TiPd₃ [Pmmn]
functional: PET-OMat-S (machine-learned potential)
E_form: -0.62 eV atom⁻¹
lab value: TiPd3 (P63/mmc): formation enthalpy = -260 kJ/mol (powder, direct synthesis calorimetry)

LaSiBi₂ [P4/mmm], constrained to the LaGeBi₂ lattice
functional: hybrid DFT (HSE06)
remark: doubtful
density of states N(E) averaged over approximately EF ± 0.2 eV: 0.480 states/eV per atom
avg. Fermi velocity vF: 7.940 10⁵ m/s

indium orthovanadate (InVO₄) [Cmcm], under biaxial strain of +3% in the (001) plane
functional: PET-MAD-S 1.6 (machine-learned potential)
ΔE vs. the undeformed cell: 13.44 meV atom⁻¹
avg. in-plane stress (+ = tension): 5.215 GPa

TaRuCoPt [Pmmm]
functional: DFT-LDA
density of states N(E) averaged over approximately EF ± 0.2 eV: 0.722 states/eV per atom
avg. Fermi velocity vF: 3.682 10⁵ m/s

Co4PtMn3 [R3m]
functional: DFT (PBEsol)
remark: doubtful
lattice constant a: 2.521 Å
lattice constant c: 48.52 Å
mass per unit volume: 11.11 g cm⁻³
average nearest-neighbor distance ⟨dNN⟩: 2.422 Å

KrF₃ [P2₁/c]
functional: v2-sregTM
computed E_gap: 2.76 eV

Al₂TeO₆ [P3̄1m], +3% biaxial strain in (112̄0), no Poisson relaxation
functional: DFT (r2SCAN)
computed Eg^dir: 1.805 eV

TaRhAu [I4mm], -3.6% biaxial strain in the (001) plane
functional: MVS
density of states N(E) averaged over approximately EF ± 0.2 eV: 0.582 states/eV per atom
avg. Fermi velocity vF: 3.869 10⁵ m/s

Ba₆Re₂N₆O [R3̄]
functional: PET-OMat-S (machine-learned potential)
mean atomic volume: 23.0 Å3/atom

Cu₂Ti₃O₈ [C2/m]
functional: TASK
maximum local spin moment: 0.659 Bohr magnetons

C₄H₁₂Cl₂CoN₂₀ [P4nc], under an applied pressure of 4 GPa
functional: DFT (r2SCAN)
wavenumber of the lowest-lying optical phonon at the Brillouin zone centre (negative if imaginary): 64.16 cm-1

UBi₂O₆ [P3̄m1], under biaxial strain of +3% in the (0001) plane
functional: mTASK
hole effective mass mh* harmonically averaged over directions: 1.809 m₀

ScAl₅As₅Se [P1]
functional: DFT (r2SCAN)
E_form: -0.54 eV atom⁻¹

Cs₂GeClBr₃ [Immm], under biaxial strain of -3% in the (001) plane
functional: DFT (r2SCAN)
conduction-band effective mass: 0.15 m₀

TiSnPtSe₆ [P3m1]
functional: rSCAN
remark: doubtful: it includes the strain energy of another functional's geometry
E_form: -0.70 eV atom⁻¹

Sc₄ZrLi₅ [P4/mmm]
functional: r²SCAN+D3(BJ)
density of states N(E) averaged over approximately EF ± 0.2 eV: 1.155 states/eV per atom

Ba₂FeF₆ [I4/mmm], ferromagnetic (101) planes stacked antiferromagnetically
functional: DFT (r2SCAN)
mean atomic volume: 15.2 Å3/atom

Hf₄CrFe₃ [P4/mmm]
functional: DFT (PBEsol)
E_form: -0.23 eV atom⁻¹

NiTa₂Ge₂ [C2/m]
functional: DFT (r2SCAN)
mean atomic volume: 14.9 Å3/atom

zinc monoselenide (ZnSe) [Fm3̄m]
functional: rev-vdW-DF2
E_form: -0.43 eV atom⁻¹
lab value: ZnSe (F-43m): formation enthalpy = -160 kJ/mol (298 K, thermochemical tables)

Fe₂Pd₈Co [C2/m]
functional: DFT (r2SCAN)
mean atomic volume: 14.3 Å3/atom

BeCu₄S₅ [R3m], +1% biaxial strain in (112̄0), no Poisson relaxation
functional: DFT (r2SCAN)
density of states N(E) averaged over approximately EF ± 0.2 eV: 0.652 states/eV per atom
ΔE vs. the undeformed cell: 1.895 meV atom⁻¹
avg. in-plane stress (+ = tension): 2.038 GPa

TiRuNiSi₃ [R3m]
functional: hybrid DFT (HSE06)
density of states N(E) averaged over approximately EF ± 0.2 eV: 0.334 states/eV per atom

Cr5Fe3 [Cmmm]
functional: DFT (PBEsol)
E_form: 0.07 eV atom⁻¹